LDA gives intermetallic Ir3Pd (Pm-3m, cubic) a V/N of 13.9 Å³/atom.
LDA+U gives MnCo2ZnF8 (manganese cobalt zinc fluoride) (Pm, monoclinic) (remark: doubtful: the cell isn't fully relaxed) a V/N of 11.0 Å³/atom.
optB88-vdW gives LaYO3 (lanthanum yttrium oxide) (C2/m, monoclinic) a V/N of 15.2 Å³/atom.
PET-MAD-S 1.6 (machine-learned potential) predicts that Al2CS (R3m, rhombohedral) has a V/N of 15.3 Å³/atom.
LDA gives Bi3Se4 (bismuth selenide) (R-3m, rhombohedral) a V/N of 27.3 Å³/atom. As measured, it has a volume of 29.67 Å³/atom (diffraction).
r²SCAN predicts that TiVC2 (titanium vanadium carbide) (P4/mmm, tetragonal) has a V/N of 9.5 Å³/atom.
PBEsol predicts that MoB4 (molybdenum boride) (Immm, orthorhombic) has a V/N of 8.4 Å³/atom.
PET-OMat-S (machine-learned potential) predicts that Sc2GaN3 (scandium gallium nitride) (Cmc21, orthorhombic) has a V/N of 13.0 Å³/atom.
r²SCAN predicts that ordered Cs0.5K0.5GeI3 (R3m, rhombohedral) has a V/N of 44.5 Å³/atom.
WC predicts that InP (indium phosphide) has a V/N of 25.9 Å³/atom. As measured, InP (F-43m) has a volume of 25.41 Å³/atom (diffraction).
PBE gives ordered Hf0.5Zr0.5SiO4 (I-4, tetragonal) a V/N of 10.0 Å³/atom.
PET-OMAD-S (machine-learned potential) predicts that intermetallic Au3Cu (P4/mmm, tetragonal) has a V/N of 15.6 Å³/atom. Measurements on Au3Cu (Pm-3m) find a volume of 15.76 Å³/atom (diffraction).